Crystal & Space group & experimental value & Theory & Remark & Computed VBM–CBM gap [eV] \\
\hline
Au3Sn & I4/mmm & - & r2SCAN & - & 0.00 \\
rhombohedral Mo$_{31}$O$_{45}$(SeO$_3$) & R3 & - & r2SCAN+U & - & 0.61 \\
rhombohedral Ba$_6$AgO$_2$ & R-3 & - & HSE06 & - & 0.00 \\
monoclinic Bi$_2$ZnO$_4$ & C2/m & - & HSE06 & - & 2.97 \\
Cs2Se2 & Pbam & - & HSE06 with spin-orbit coupling & - & 2.23 \\
orthorhombic praseodymium monosilicide & Pnma & band gap 0 eV (metallic, no gap) & r2SCAN & 4f levels left out & 0.00 \\
tetragonal Ag$_2$CuAsSe$_4$ & I-4 & - & HSE06 & - & 0.41 \\
monoclinic InAsTe$_3$ & P2$_1$/c & - & HSE06 & - & 0.65 \\
Cu3V2O8 & P-1 & band gap 2.18 eV (powder, diffuse reflectance) & HSE06 & - & 3.43 \\
rhombohedral ZnBeS$_2$ & R3m & - & r2SCAN & - & 3.30 \\
orthorhombic Ga$_8$AsP$_7$Se$_{32}$ & I222 & - & optB86b-vdW & - & 1.19 \\
wurtz-stannite AgCd$_2$GaS$_4$ & - & band gap 2.28 eV (single crystal, 297 K, optical absorption edge) & HSE06+D3 & - & 2.32 \\
triclinic AuSc$_3$O$_6$ & P-1 & - & HSE06 & - & 3.49 \\
Sc5SiS4 & I4/m & - & r2SCAN & - & 0.00 \\
orthorhombic K$_2$SiAs$_2$ & Ibam & - & r2SCAN & - & 1.33 \\
BaAg2SiS4 & I222 & BaAg2SiS4 (I-42m): band gap 2.2 eV (powder, diffuse reflectance) & DD-r2SCANH with spin-orbit coupling & - & 2.46 \\
CaGeO3 wollastonite & P-1 & - & TASK & - & 5.67 \\
MgV4O10 & P-1 & - & r2SCAN & - & 0.60 \\
cubic Ca$_3$Bi$_2$Ge$_3$O$_{12}$ & Ia-3d & - & DD-r2SCANH with spin-orbit coupling & - & 4.59 \\
tetragonal KInTe$_2$ & I4/mcm & - & HSE06 & - & 1.72 \\
monoclinic CrZrNbTe$_4$ & Cm & - & r2SCAN & - & 0.00 \\
alpha-zinc metaphosphate & - & - & HSE06 & - & 7.15 \\
orthorhombic BaHf$_4$N$_6$ & Cmcm & - & r2SCAN & - & 0.69 \\
triclinic Cs$_8$Sm$_7$ScGe$_8$Se$_{32}$ & P1 & - & HSEsol & 4f levels left out & 2.52 \\
orthorhombic K$_2$LiAlP$_2$ & Ibam & - & HSE06 & - & 2.69 \\
tetragonal NaGaGeS$_4$ & I-4 & - & r2SCAN+rVV10 & - & 3.25 \\
monoclinic Sc$_2$Ti$_2$O$_7$ & C2/m & - & HSE06 & - & 3.61 \\
chalcopyrite AgAlS2 & I-42d & band gap 3.13 eV (chalcopyrite) & evGW0 & - & 3.67 \\
monoclinic Ag$_4$SnSe$_5$ & P2$_1$/c & - & HSE06 & - & 0.63 \\
hexagonal Dy$_3$Al & P6$_3$/mmc & - & r2SCAN & 4f levels left out & 0.00 \\
monoclinic Ca$_2$MgAg$_3$ & P2$_1$/m & - & r2SCAN & - & 0.00 \\
orthorhombic SbAsSe$_3$ & Pnma & - & HSE06 & - & 1.55 \\